DFT results

Compound & Symmetry & Case & expt. & Functional & Result \\
\hline
GeSb2Te4 & - & sheet, two layers, turned 180°, Te over Te & - & rev-vdW-DF2 & a-axis length 4.239 angstrom; mean nearest-neighbour (NN) spacing 2.982 angstrom; distance between the outermost atomic planes 26.19 angstrom; centre-to-centre interlayer spacing 15.06 angstrom \\
hexagonal delafossite ScCuO2 & - & - & a = 3.215, c = 11.386 Å (290 K, diffraction) & GGA-PBEsol & a-axis length 3.200 angstrom; cell length c 11.30 angstrom; mass density 4.657 g cm⁻³; mean nearest-neighbour (NN) spacing 1.888 angstrom; avg. distance from Sc to its 6 NNs 2.106 angstrom \\
SbGaSe2S & - & sheet & - & PBE+D3(BJ) & a-axis length 3.822 angstrom; mean nearest-neighbour (NN) spacing 2.625 angstrom; distance between the outermost atomic planes 6.330 angstrom \\
GeSe & - & sheet, two layers, parallel, Ge over Se & - & rev-vdW-DF2 & a-axis length 3.638 angstrom; mean nearest-neighbour (NN) spacing 2.549 angstrom; distance between the outermost atomic planes 6.808 angstrom; centre-to-centre interlayer spacing 5.364 angstrom \\
CdI2 & - & sheet, two layers, turned 180°, I over a deeper I & - & PBE+D3(BJ) & a-axis length 4.241 angstrom; mean nearest-neighbour (NN) spacing 3.003 angstrom; distance between the outermost atomic planes 10.35 angstrom; centre-to-centre interlayer spacing 6.865 angstrom \\
WS2 & - & sheet, two layers, parallel, S over S & - & PBE+D3(BJ) & a-axis length 3.156 angstrom; mean nearest-neighbour (NN) spacing 2.410 angstrom; distance between the outermost atomic planes 9.828 angstrom; centre-to-centre interlayer spacing 6.673 angstrom \\
Bi2Se2Te & - & sheet & - & PBE+D3(BJ) & a-axis length 4.198 angstrom; mean nearest-neighbour (NN) spacing 2.940 angstrom; distance between the outermost atomic planes 7.318 angstrom \\
VS2 & - & sheet & - & PBE+D3(BJ) & a-axis length 3.141 angstrom; mean nearest-neighbour (NN) spacing 2.349 angstrom; distance between the outermost atomic planes 2.988 angstrom \\
ReTiS2Te2 & P3m1 & - & - & rev-vdW-DF2 & a-axis length 3.463 angstrom; cell length c 12.73 angstrom; mass density 6.952 g cm⁻³; mean nearest-neighbour (NN) spacing 2.528 angstrom; avg. distance from Te to its 3 NNs 2.752 angstrom \\
ordered Zr0.5Ti0.5Br & - & sheet, two layers, turned 180°, Br over Ti & - & PBE+D3(BJ) & a-axis length 3.339 angstrom; mean nearest-neighbour (NN) spacing 2.686 angstrom; distance between the outermost atomic planes 15.38 angstrom; centre-to-centre interlayer spacing 9.318 angstrom \\
InGaSeTe & - & sheet, two layers, parallel, Se over a hollow & - & PBE+D3(BJ) & a-axis length 4.050 angstrom; mean nearest-neighbour (NN) spacing 2.643 angstrom; distance between the outermost atomic planes 13.50 angstrom; centre-to-centre interlayer spacing 8.309 angstrom \\
NbS2 & - & sheet, two layers, turned 180°, S over S & - & rev-vdW-DF2 & a-axis length 3.323 angstrom; mean nearest-neighbour (NN) spacing 2.476 angstrom; distance between the outermost atomic planes 9.656 angstrom; centre-to-centre interlayer spacing 6.519 angstrom \\
FeNiB2 & Pmc21 & - & - & GGA-PBEsol & a-axis length 3.039 angstrom; length of lattice vector b 3.902 angstrom; cell length c 5.179 angstrom; mass density 7.363 g cm⁻³; mean nearest-neighbour (NN) spacing 1.950 angstrom; avg. distance from Ni to its 7 NNs 2.112 angstrom \\
GaS & - & sheet, two layers, turned 180°, S over Ga & - & PBE+D3(BJ) & a-axis length 3.605 angstrom; mean nearest-neighbour (NN) spacing 2.356 angstrom; distance between the outermost atomic planes 12.43 angstrom; centre-to-centre interlayer spacing 7.762 angstrom \\
Ga3P2As & Cm & - & - & GGA-PBEsol & a-axis length 20.16 angstrom; length of lattice vector b 3.886 angstrom; cell length c 6.399 angstrom; mass density 4.584 g cm⁻³; mean nearest-neighbour (NN) spacing 2.367 angstrom; angle between the a and c axes of the conventional cell 90.01 degrees \\
beta-TeO3 & - & - & a = 4.901, c = 13.03 Å (powder X-ray diffraction), density 5.07 g/cm³ & GGA-PBEsol & a-axis length 4.965 angstrom; cell length c 13.13 angstrom; mass density 6.241 g cm⁻³; mean nearest-neighbour (NN) spacing 1.934 angstrom; avg. distance from Te to its 6 NNs 1.934 angstrom \\
MoTiS4 & P-6m2 & - & - & PBE+D3(BJ) & a-axis length 3.217 angstrom; cell length c 11.87 angstrom; mass density 4.246 g cm⁻³; mean nearest-neighbour (NN) spacing 2.408 angstrom; avg. distance from S to its 3 NNs 2.408 angstrom \\
ScSbSeTe2 & - & sheet & - & PBE+D3(BJ) & a-axis length 4.089 angstrom; mean nearest-neighbour (NN) spacing 2.848 angstrom; distance between the outermost atomic planes 7.001 angstrom \\
C & - & sheet, two layers, parallel, C over C & - & rev-vdW-DF2 & a-axis length 2.468 angstrom; mean nearest-neighbour (NN) spacing 1.425 angstrom; distance between the outermost atomic planes 3.580 angstrom; centre-to-centre interlayer spacing 3.580 angstrom \\
ordered In0.5Ga0.5S & - & sheet, two layers, parallel, S over S & - & PBE+D3(BJ) & a-axis length 3.718 angstrom; mean nearest-neighbour (NN) spacing 2.442 angstrom; distance between the outermost atomic planes 13.51 angstrom; centre-to-centre interlayer spacing 8.561 angstrom \\
Bi2Te3 & - & sheet & - & PBE+D3(BJ) & a-axis length 4.341 angstrom; mean nearest-neighbour (NN) spacing 3.089 angstrom; distance between the outermost atomic planes 7.577 angstrom \\
MoTiC & P3m1 & - & - & GGA-PBEsol & a-axis length 2.988 angstrom; cell length c 4.775 angstrom; mass density 7.011 g cm⁻³; mean nearest-neighbour (NN) spacing 2.102 angstrom; avg. distance from Mo to its 3 NNs 2.108 angstrom \\
WSTe & - & sheet, two layers, turned 180°, S over a hollow & - & r2SCAN+D3(BJ) & a-axis length 3.348 angstrom; mean nearest-neighbour (NN) spacing 2.523 angstrom; distance between the outermost atomic planes 10.13 angstrom; centre-to-centre interlayer spacing 6.764 angstrom \\
GeSiAs2O & Cc & - & - & GGA-PBEsol & a-axis length 10.53 angstrom; length of lattice vector b 6.348 angstrom; cell length c 6.098 angstrom; mass density 4.343 g cm⁻³; mean nearest-neighbour (NN) spacing 1.981 angstrom; angle between the a and c axes of the conventional cell 90.44 degrees \\
GeSiCSn & P3m1 & - & - & GGA-PBEsol & a-axis length 3.705 angstrom; cell length c 6.173 angstrom; mass density 5.237 g cm⁻³; mean nearest-neighbour (NN) spacing 2.100 angstrom; avg. NN distance (Si) 1.906 angstrom \\
TaS2 & - & sheet & - & PBE+D3(BJ) & a-axis length 3.344 angstrom; mean nearest-neighbour (NN) spacing 2.471 angstrom; distance between the outermost atomic planes 3.083 angstrom \\
CuAu-ordered GaAs0.5P0.5 & P-4m2 & - & - & GGA-PBE & a-axis length 3.977 angstrom; cell length c 5.624 angstrom; mass density 4.580 g cm⁻³; mean nearest-neighbour (NN) spacing 2.421 angstrom; avg. distance from Ga to its 4 NNs 2.436 angstrom \\
SnS2 & - & sheet, two layers, turned 180°, S over S & - & PBE+D3(BJ) & a-axis length 3.654 angstrom; mean nearest-neighbour (NN) spacing 2.579 angstrom; distance between the outermost atomic planes 9.583 angstrom; centre-to-centre interlayer spacing 6.615 angstrom \\
BiSbSe3 & - & sheet, two layers, parallel, Se over a deeper Se & - & PBE+D3(BJ) & a-axis length 4.073 angstrom; mean nearest-neighbour (NN) spacing 2.862 angstrom; distance between the outermost atomic planes 16.42 angstrom; centre-to-centre interlayer spacing 9.474 angstrom \\
ordered Ta0.25Nb0.75N & Pmm2 & - & - & GGA-PBE & a-axis length 2.980 angstrom; length of lattice vector b 5.580 angstrom; cell length c 5.161 angstrom; mass density 9.979 g cm⁻³; mean nearest-neighbour (NN) spacing 2.209 angstrom; avg. distance from N to its 6 NNs 2.215 angstrom \\
PdAgLiO2 & Imm2 & - & - & GGA-PBE & a-axis length 3.018 angstrom; length of lattice vector b 4.445 angstrom; cell length c 9.498 angstrom; mass density 6.599 g cm⁻³; mean nearest-neighbour (NN) spacing 2.067 angstrom; avg. distance from Ag to its 2 NNs 2.242 angstrom \\
GaSe & - & sheet, two layers, parallel, Se over Ga & - & r2SCAN+D3(BJ) & a-axis length 3.753 angstrom; mean nearest-neighbour (NN) spacing 2.446 angstrom; distance between the outermost atomic planes 12.88 angstrom; centre-to-centre interlayer spacing 8.129 angstrom \\